Calculated properties

Crystal; Symmetry; Method; Remark; Mean atomic volume [Å³ per atom]; observed
TiMo3S4Se2Te2; Cm; rVV10; -; 21.5; -
Ca2Pd2Au3; C2/m; DFT-PBEsol; -; 19.7; -
Lu6IrTe2; P-62m; DFT-PBEsol; -; 24.0; -
InNiO3; R3c; DFT-r2SCAN; -; 10.5; -
ScCu2AlGa2; Cccm; DFT-HSE06; -; 15.6; -
Ti5FeN6; C2/m; MACE-MPA-0 (machine-learned potential); not the ground state; 9.3; -
HfZrMnSi2; C2/m; DFT-PBEsol; -; 15.7; -
Ru3GaAl2; Cmmm; SevenNet-0 (machine-learned potential); -; 13.7; -
SrIn2P2; R-3m; r2SCAN+D3(BJ)-ATM; -; 26.1; SrIn2P2 (P63/mmc): volume 25.86 Å³/atom (90 K, diffraction)
La4Po3Te; Pm-3m; DFT-HSE06; -; 35.5; -
Ba2FeBiO6; Fm-3m; MACE-MPA-0 (machine-learned potential); not the ground state; 14.8; -
Ga8Al2AsPSb8; Cm; DFT-PBEsol; -; 27.3; -
Pd5Ag3; Fmmm; EAM (force field); -; 15.4; -
Ca2Cu2Ga; Immm; DFT (LDA); -; 19.1; -
ZrFe4Ge2; P42/mnm; MACE-MPA-0 (machine-learned potential); -; 13.6; -
LaY5As6; C2/m; DFT-PBEsol; -; 24.6; -
CaSnO3; Pnma; rigid-ion Morse (force field); -; 12.3; volume 12.42 Å³/atom (diffraction)
Zn2Si2AsP3; C2; DFT-PBEsol; -; 19.3; -
Hf3RuCu2; P4/mmm; PET-OMAD-S (machine-learned potential); -; 16.5; -
MgZn2S2Te; Imm2; SevenNet-l3i5 (machine-learned potential); -; 24.3; -
BiAs7Se12; Pm; DFT-r2SCAN; -; 26.9; -
CdZn4Se3Te2; C2; DFT-r2SCAN; -; 26.2; -
MnAgZn; P4/nmm; PET-OMat-S (machine-learned potential); -; 14.7; -
CaAgAuGeS2Se2; C2; DFT-r2SCAN; -; 24.9; -